First-principles data

crystal, space group, case, method, remark, result, experiment
CaPb2I6 (calcium lead iodide), "I-4m2, No. 119", (001) surface, rev-vdW-DF2, -, ionization potential 5.71 eV, -
LiMgCl3 (lithium magnesium chloride), "P2_1/m, No. 11", -, r2SCAN+rVV10, -, volume 20.0 Å³/atom, -
LaSBr, P21/c, -, DFT-r2SCAN, -, density 4.61 g/cm³; energy above competing phases -15 meV/atom; cohesive energy 5.19 eV/atom, "LaSBr (CeSI type, orthorhombic, Pbca): density = 4.72 g/cm³ (X-ray density)"
"GaAs with Mg impurities at 10^17.55 cm⁻³, grown at 700 °C under conditions corresponding to 0.5 on a scale from anion-poor (0) to anion-rich (1)", -, -, HSE (33% exact exchange) defect energies in mass action, an upper limit, log10 of the compensating charge per cm³ 12, -
4H polytype of SiC containing 10^20 Al dopant atoms/cm³ after 2200 °C growth in a 10^−1 bar hydrogen ambient with anion share 1 followed by annealing at 1200 °C, -, -, VASP (PBEsol with hybrid band edges), "hydrogen from H2 or its compound with the anion, whichever gives it the lower chemical potential", log10 of the holes per cm³ 17.61; acceptor level 0.354 eV; supersaturation -0.288 eV, -
YMgNi, P-62m, interstitial H, DFT-r2SCAN, -, binding energy of one added H atom 0.77 eV; volume that one added H atom takes up 2.4 Å³; change of the cell's net moment with one H atom added 0.00 μB, -
10^17 cm⁻³ Al-doped 4H-SiC from growth at 1500 °C and anion share 1, -, -, HSE06 defect energies in mass action, -, log10 of the holes per cm³ 16.39; supersaturation -1.46 eV, -
Ca3Sb2 (calcium antimonide), "Pnma, No. 62", -, r2SCAN+rVV10, -, volume 32.1 Å³/atom, -
"ZnTe, doped with 10^20.3 cm⁻³ P, grown at 1000 °C with anion share 1", -, -, VASP (PBEsol), -, log10 of the holes per cm³ 20.30; log10 of the compensating charge per cm³ 17.02; supersaturation 0.331 eV, -
LuInS3 (lutetium indium sulfide), "R-3, No. 148", P at the S position (P_S), DFT-r2SCAN, -, room-temperature width of the acceptor's emission band 0.39 eV; defect's Huang-Rhys factor 19.6, -
fourfold vacancy beside Ta and Mg in Y2O3 at Δμ(O) = −4 eV, -, -, "VASP (PBEsol, Makov-Payne)", -, depth of the first electron 1.96 eV; relaxation energy of the first electron 1.05 eV; correlation energy U 0.495 eV; binding energy 0.750 eV, -
SrUO4, R-3m, -, DFT-PBEsol, -, volume 13.4 Å³/atom, -
Li3GaGeO5, "C2/m, No. 12", -, DFT-r2SCAN, -, magnetic moment 0.00 μB/atom, -
CeNiSi, P63/mmc, -, DFT-r2SCAN, -, magnetic moment 0.00 μB/atom, -
Sm3Y2Pd2Sb (samarium yttrium palladium antimonide), "Fmm2, No. 42", -, DFT-r2SCAN, 4f moments left out, magnetic moment 0.00 μB/atom, -
LaPdSi (lanthanum palladium silicide), "I4_1md, No. 109", -, DFT-PBEsol, -, calculated band gap 0.00 eV, -
vacancy-ordered double perovskite Cs2TeBr6, Fm-3m, -, rev-vdW-DF2, -, formation energy -1.14 eV/atom, -
Re3As7 (rhenium arsenide), "Im-3m, No. 229", (110) surface, DFT-r2SCAN, -, surface energy 0.95 J/m2, -
MgAl2Se4 (magnesium aluminum selenide), "R-3m, No. 166", -, DFT-r2SCAN, -, density 3.79 g/cm³; energy above competing phases 29 meV/atom; cohesive energy 3.85 eV/atom, -
baddeleyite-type scandium oxyfluoride, -, -, r2SCAN+D4, -, density 3.90 g/cm³; energy above competing phases -25 meV/atom, -
Y2WO6 (yttrium oxytungstate), "P-42_1m, No. 113", -, DFT-r2SCAN, -, volume 12.9 Å³/atom, Y2WO6 (P212121): volume = 12.98 Å³/atom (diffraction)
HfTiN2, R-3m, -, DFT-r2SCAN, -, magnetic moment 0.00 μB/atom, -
Sr3CaSnO6, R-3c, -, DFT-r2SCAN, -, formation energy -2.81 eV/atom, -
Sn2OSe, "Pnma, No. 62", -, DFT-HSE06, -, calculated least direct gap 1.69 eV, -
LuBiO4 (lutetium bismuth oxide), "R-3m, No. 166", no spin, r2SCAN+rVV10, -, formation energy -2.18 eV/atom, -
Cs2MgBeCl6, P-3m1, -, DFT-r2SCAN, -, formation energy -2.02 eV/atom, -
BiTiO3Cl, "C2/m, No. 12", -, r2SCAN+rVV10, -, density 5.95 g/cm³; energy above competing phases 38 meV/atom; cohesive energy 5.29 eV/atom, -
ThNI (thorium nitride iodide), "P4/nmm, No. 129", (001) surface, "HSE06, with the vacuum from r2SCAN+rVV10", -, ionisation energy by HSE06 6.46 eV; electron affinity by HSE06 at the most stable face 2.81 eV, -
KCdPO4, "P6_3, No. 173", -, DFT-r2SCAN, -, formation energy -2.18 eV/atom, -
"GaN: GaN with 1 C and 1 Mg added, and 2 Ga and 1 N removed, in charge state −2, structure 4b38c0", -, -, DFT-r2SCAN, -, energy from the start -0.79 eV, -
AlVO4 (aluminum vanadate), "P-1, No. 2", -, DD-r2SCANH, -, calculated band gap 6.02 eV, -
"Si: silicon with 3 H added, structure e30463", -, -, DFT-r2SCAN, -, energy from the start -0.15 eV, -